{"formula": "orthorhombic Ruddlesden–Popper La4Ni3O10", "sg": "No. 64", "xc": "r2SCAN", "remark": "the magnetic order is undecided", "magnetic moment [μB/atom]": 0.24}
{"formula": "LaBi(BO3)2", "sg": "P21", "xc": "PBE", "magnetic moment [μB/atom]": 0.00}
{"formula": "Mn3As2", "sg": "No. 216", "xc": "r2SCAN", "magnetic moment [μB/atom]": 0.00, "lab value": "Mn3As2 (C2/m): net moment = 0.198 μB/atom (in a field of 10 kOe, at a low temperature, by magnetometry, on a powder)"}
{"formula": "AgNbSe2", "sg": "No. 186", "xc": "r2SCAN+rVV10", "magnetic moment [μB/atom]": 0.00}
{"formula": "CsTlSe2", "sg": "C2/c", "xc": "PBE", "magnetic moment [μB/atom]": 0.00}
{"formula": "KHgF3", "sg": "Pnma", "xc": "r2SCAN", "magnetic moment [μB/atom]": 0.00}
{"formula": "Y2ZnTiO6", "sg": "No. 11", "xc": "r2SCAN+U", "magnetic moment [μB/atom]": 0.00}
{"formula": "Sr2FeP2", "sg": "No. 72", "xc": "r2SCAN", "magnetic moment [μB/atom]": 0.00}
{"formula": "ZnMoCl4", "sg": "No. 15", "xc": "r2SCAN+U+rVV10", "magnetic moment [μB/atom]": 0.00}
{"formula": "GdNiIn2", "sg": "No. 63", "xc": "r2SCAN", "magnetic moment [μB/atom]": 1.84}
{"formula": "TmNiSi2", "sg": "Cmcm", "xc": "PBE", "remark": "4f moments left out", "magnetic moment [μB/atom]": 0.00}
{"formula": "SiH2F2", "sg": "No. 215", "xc": "rev-vdW-DF2", "magnetic moment [μB/atom]": 0.00}
{"formula": "RbGe3As3", "sg": "No. 36", "xc": "r2SCAN", "magnetic moment [μB/atom]": 0.00}
{"formula": "Li4IrO4", "sg": "No. 8", "xc": "r2SCAN", "remark": "the magnetic order is undecided", "magnetic moment [μB/atom]": 0.02}
{"formula": "Li2CaH4", "sg": "No. 63", "xc": "r2SCAN", "magnetic moment [μB/atom]": 0.00}
{"formula": "AcCu3Te3", "sg": "No. 148", "xc": "r2SCAN", "magnetic moment [μB/atom]": 0.00}
{"formula": "Na2PbTiO4", "sg": "No. 129", "xc": "r2SCAN", "magnetic moment [μB/atom]": 0.00}
{"formula": "M-type LuTaO4", "xc": "PBE", "magnetic moment [μB/atom]": 0.00}
{"formula": "PmLuO3", "sg": "Cm", "xc": "PBEsol", "remark": "4f moments left out", "magnetic moment [μB/atom]": 0.00}
{"formula": "NaCaAl4", "sg": "No. 166", "xc": "r2SCAN", "magnetic moment [μB/atom]": 0.00}
{"formula": "Ta4Rh3B3", "sg": "Pm-3m", "xc": "r2SCAN", "magnetic moment [μB/atom]": 0.00}
{"formula": "Ba2MgSb2", "sg": "Pmmn", "xc": "r2SCAN", "magnetic moment [μB/atom]": 0.00}
{"formula": "BaCa2RhO5", "sg": "No. 71", "xc": "r2SCAN", "magnetic moment [μB/atom]": 0.00}
{"formula": "KCu2Mo2Cl9", "sg": "No. 1", "xc": "r2SCAN", "magnetic moment [μB/atom]": 0.00}